Within AM05, SrPd2Ge2 (I4/mmm) is found to have a volume per atom of 20 A^3/atom. Within MACE-MPA-0 (machine-learned potential), LuCo2Ge2 (I4/mmm) (ε_[001] = -3%, uniaxial) is found to have a volume per atom of 15 A^3/atom. Within PET-OMat-S (machine-learned potential), Al5P3As2 (R3m) (+1.2% (0001) biaxial strain) is found to have a volume per atom of 22 A^3/atom. Within r²SCAN-L, ZrSi2C3 (Imm2) (-3.6% (100) biaxial strain) is found to have a volume per atom of 11 A^3/atom. Within r²SCAN+rVV10, SnZnS2 (R3m) is found to have a volume per atom of 24 A^3/atom. Within DFT (r2SCAN), Ag2CuSiS4 (I-4) is found to have a volume per atom of 20 A^3/atom. Ca2AuSi (Fm-3m) was studied in vdW-DF-cx, where its volume per atom equals 23 A^3/atom. W3MoSi8 (P4/mmm) was studied in DFT (r2SCAN), where its volume per atom equals 13 A^3/atom. Within DFT (r2SCAN), platinum monogermanide (P2_13) is found to have a volume per atom of 16 A^3/atom. When PtGe (Pnma) is measured, the volume is 16.14 Å³/atom (diffraction). β-tin (ε_[110] = -3%, uniaxial) was studied in PET-OMat-S (machine-learned potential), where its volume per atom equals 28 A^3/atom. In the lab, unstrained Sn (I41/amd) shows a volume of 27.05 Å³/atom (diffraction). CuGeF6 (P-1) was studied in hybrid DFT (HSE06), where its volume per atom equals 13 A^3/atom. Within PET-OMat-S (machine-learned potential), In5N2As3 (I-4m2) is found to have a volume per atom of 23 A^3/atom.